Calculated properties

Within B3LYP, a neutral I interstitial in BeCu2I4 (I-42m) (35-atom cell) is found to have a calculated widest gap near the Fermi level of 2.409 eV, a net spin moment of the cell of 1 μB and a largest spin moment on one atom of 0.205 μB.
Measurements on undoped Sr2TiO4 (Ruddlesden-Popper n=1 layered perovskite, tetragonal, I4/mmm) find a band gap of 3.33 eV (powder, UV-Vis diffuse reflectance). Within r2SCAN meta-GGA, Se substituting for O (next to 2 Ti) in Ruddlesden-Popper Sr2TiO4 (I4/mmm) (1 in 20) is found to have a calculated widest gap near the Fermi level of 1.882 eV and a calculated gap between filled and empty levels of 1.882 eV.
RhCu5Al6 (Cmmm) was studied in PET-OMat-S (machine-learned potential), where its shear modulus (Hill average) equals 31.16 GPa, its Young's modulus (Hill average) equals 86.50 GPa, its Poisson's ratio (Hill average) equals 0.388, its longitudinal speed of sound in a polycrystal equals 5.298 km/s, its transverse speed of sound in a polycrystal equals 2.267 km/s and its elastic Debye temperature equals 322.0 K.
Within rVV10, a thin (11-20)-oriented layer of yttrium carbide (Y3C2) (≈7 Å thick, Y → Sc substitution at the outermost Y sites) is found to have a work function of 3.11 eV.
The point defect Bi_Se in CoSeBr (P-1) (1 out of 12) was studied in r2SCAN+rVV10, where its net spin moment of the cell equals 1 μB and its largest spin moment on one atom equals 0.603 μB.
intermetallic Cu11Al (P-62m) was studied in EAM (force field), where its bulk modulus equals 137 GPa.
Within PBEsol+DMFT, the (001) surface of Mn2Ge (I4/mmm) (6.1 Å film) is found to have a largest lasting moment of a d shell in the paramagnet of 2.609 μB and a largest instantaneous moment of a d shell of 3.005 μB.
intermetallic HfNiAl (P-62m) was studied in LAK, where its density of states within about 0.4 eV of the Fermi level equals 0.390 states/eV per atom.
Within HSE06 hybrid DFT, a neutral Al vacancy (next to 4 Ag and 8 Al) in AgAl (C2/m) (24-atom cell) is found to have a density of states within about 0.4 eV of the Fermi level of 0.258 states/eV per atom.
Within r2SCAN meta-GGA, the (10-11) surface of Mo6Ni7 (R-3m) (12.1 Å film) is found to have a mean distance to the nearest neighbour of 2.428 Å, a distance between the film's outermost nuclei of 11.43 Å and a shortest distance between two atoms of 2.312 Å.
The neutral point defect He_i in lanthanum silver oxide (LaAg2O4) (I41/a) (28-atom supercell) was studied in r2SCAN meta-GGA, where its largest shift of a host atom equals 0.177 Å.
As measured, MnCoGe (P63/mmc) has a saturation moment per atom of 0.9 μB (Ni2In type). Within HISS, manganese cobalt germanide (MnCoGe) (P63/mmc) is found to have a magnetic moment of 1.50 μB per atom.
Within MACE-MPA-0 (machine-learned potential), the intermetallic W4Pt5Cu (101) surface (P4/mmm) (10.8 Å thick) is found to have a surface energy of 2.31 J/m².
Within DFT (PBEsol), the Tl2ReCl2Br4 (110) surface (C2/m) (5.7 Å thick) (remark: not the ground state) is found to have a largest spin moment on one atom of 1.862 μB.
The (11-20) surface of Nb2CuC (P63/mmc) (4.7 Å film) was studied in r2SCAN+SOC, where its work function equals 3.65 eV.
Within DFT (PBEsol), the intermetallic LaAg3Zn2 (10-10) surface (P63/mmc) (3.9 Å thick) is found to have a work function of 3.88 eV.